Calculated properties

Ba₃Tl₂O₆ in I4/mmm, tetragonal, on the lattice of Ba3In2O6 | AM05 | electronic DOS in a window of about ±0.4 eV centered on the Fermi energy 0.070 states/eV per atom
PbHgSe₂ in Amm2, orthorhombic, at 4 GPa | HSE06 | electronic DOS in a window of about ±0.2 eV centered on the Fermi energy 0.155 states/eV per atom | mean Fermi speed 6.358 10⁵ m/s
LaLiCdAs₂ in P3m1, trigonal, +1.5% biaxial strain in the (0001) plane | PBEsol (remark: doubtful) | average electron effective mass 0.19 m_0
FePt₆Zn in P4/mmm, tetragonal | PBEsol | net magnetic moment μ 0.5 μB/atom
Mn₇Pd₉ in I4/mmm, tetragonal, at 9 GPa | r2SCAN (remark: not the ground state) | net magnetic moment μ 2.0 μB/atom
Ni3Fe in I4/mmm | PBEsol | bulk modulus B0 224 GPa
NaCl-type lanthanum monosulfide | r2SCAN+rVV10 | atomic volume 25 A^3/atom [experiment: volume = 24.24 Å³/atom (diffraction)]
IrCo5 in P-62m, +1.2% shear strain between [1-100] and [0001] | HSE06 (remark: doubtful: the cell isn't fully relaxed) | net magnetic moment μ 1.8 μB/atom